First-principles data

- rhombohedral Li8HfO6 (R-3, No. 148), under uniaxial strain of +2% in the [0001] direction: PBE mean transverse strain -0.446 %
- monoclinic WSnS2Se2 (Cm, No. 8): PET-MAD-S 1.6 (machine-learned potential) (remark: doubtful: it includes the strain energy of another functional's geometry) energy of formation -0.30 eV/atom
- cubic YbO (Fm-3m, No. 225): HSE06+SOC computed band gap 0.00 eV; vs expt.: YbO (Fm-3m): band gap = 0.25 eV (film, optical absorption)
- trigonal SrZnSe2 (P3m1, No. 156), P = 0.5 GPa: GLLB-SC hole mass (harmonic mean over directions) 0.759 m_e
- YSc2In2N5 (Cm), -1% biaxial strain in the (001) plane: PBEsol hole mass (harmonic mean over directions) 0.479 m_e, energy relative to the unstrained cell 3.040 meV/atom, mean in-plane stress, positive in tension -3.811 GPa
- Co3Rh (R-3m): PBE (remark: doubtful) density of states within about 0.2 eV of the Fermi level 1.245 states/eV per atom
- CuSn3O4, free-standing 2D crystal, in-plane uniaxial ε = +6%, ⊥ shortest lattice translation, other dimensions kept constant: PBEsol density of states within about 0.2 eV of the Fermi level 0.230 states/eV per atom, spin polarisation near the Fermi level 1.52 %, largest spin moment on one atom 0.343 μB, energy relative to the unstrained cell 27.25 meV/atom, uniaxial stress, positive in tension 4.002 N/m
- tetragonal Sr2AlNbO6 (P4/mmm, No. 123): PBEsol (remark: doubtful) hole mass (harmonic mean over directions) 1.494 m_e
- Ni2PCl (P3m1): revTPSS density of states within about 0.2 eV of the Fermi level 0.933 states/eV per atom, mean Fermi velocity 1.431 10⁵ m/s, spin polarisation near the Fermi level -59.22 %, largest spin moment on one atom 0.646 μB
- cubic Cs3Sb (Fm-3m), at 2 GPa: PBE0 computed band gap 1.92 eV; vs expt.: Cs3Sb (DO3, Fm-3m) at ambient pressure: band gap = 1.6 eV
- orthorhombic Al7GaP4As4 (Pmm2, No. 25): PET-OMAD-S (machine-learned potential) shear modulus (Hill average) 38.66 GPa, Young's modulus (Hill average) 99.08 GPa
- GaSb: PBEsol density 5.570 g/cm³, mean distance to the nearest neighbour 2.647 Å, lattice constant a 6.112 Å, mean distance from the Sb site to its 4 nearest neighbours 2.647 Å; vs expt.: density = 5.61 g/cm³ (300 K), a = 6.095 Å (298 K)
- H3TeCCl3 (P21/c), +2% uniaxial strain along [010], other dimensions held: HSE06@PBE computed smallest direct gap 4.133 eV
- orthorhombic TiNbRu4PtAl3 (Amm2, No. 38): LDA (VWN) (remark: doubtful) density of states within about 0.2 eV of the Fermi level 0.248 states/eV per atom
- trigonal In2NSb (P3m1, No. 156): PBE (remark: doubtful) mean Fermi velocity 4.525 10⁵ m/s
- SnGeO4 (Cmmm), +0.5% biaxial strain in the (001) plane: GW (G0W0 from PBE) computed band gap 2.57 eV
- cubic SrF2 (Fm-3m, No. 225): PBEsol volume 16.0 Å³/atom; vs expt.: volume = 15.54 Å³/atom (diffraction)
- ScPb2TaO6 (Pmm2), +1% biaxial strain in the (001) plane: PBEsol mean electron mass 0.31 m_e
- ordered Sn0.5Ge0.5Se, free-standing 2D crystal, isotropic in-plane strain of +4.5%: HSE06 computed smallest direct gap 1.884 eV
- tetragonal Fe5Pt3Ni2 (P4/mmm, No. 123), -4.5% (100) biaxial strain, out-of-plane dimension fixed: revPBE net moment 1.58 μB/atom
- ZnSiN2 (R-3m): LDA mean electron mass 0.43 m_e
- tetragonal La2FeAlO6 (P4/mmm, No. 123): TPSS density of states within about 0.2 eV of the Fermi level 0.259 states/eV per atom, spin polarisation near the Fermi level -57.24 %
- tetragonal Pb2SrF6 (I4/mmm, No. 139): PBE mean electron mass 1.58 m_e
- trigonal FeCoNi (P3m1, No. 156), under uniaxial strain of -1.5% in the [0001] direction: PBE density of states within about 0.2 eV of the Fermi level 1.210 states/eV per atom, mean Fermi velocity 2.424 10⁵ m/s, spin polarisation near the Fermi level -70.83 %, largest spin moment on one atom 2.474 μB
- monoclinic Mg2SnSiO6 (Cm, No. 8), at the lattice parameters of Mg2SiGeO6: PBE computed smallest direct gap 2.985 eV
- tetragonal Sr2H2ClBr (P4mm, No. 99), P = 8 GPa: PET-OMAD-S (machine-learned potential) (remark: without LO-TO splitting) top optical phonon 1066 cm-1
- trigonal TiW2MoS8 (P3m1, No. 156): PBE+D3(BJ) volume 17.5 Å³/atom
- cubic AuLi (Pm-3m, No. 221), at the lattice parameters of PdLi: optB86b-vdW (remark: doubtful) mean Fermi velocity 8.899 10⁵ m/s
- trigonal LaLuO3 (P3m1, No. 156): LDA volume 13.9 Å³/atom
- orthorhombic TiHf2NbO8 (Pmmm, No. 47), +1.2% equibiaxial strain in (100): PBEsol net moment 0.03 μB/atom
- SnGe (F-43m), at 6 GPa: MS2 enthalpy relative to the Pmma structure -31.81 meV/atom
- tetragonal Cd2ZnS3 (I-4m2, No. 119): PBE density 4.457 g/cm³, mean distance to the nearest neighbour 2.472 Å, lattice constant a 4.059 Å, lattice constant c 17.47 Å, mean distance from the S site to its 4 nearest neighbours 2.500 Å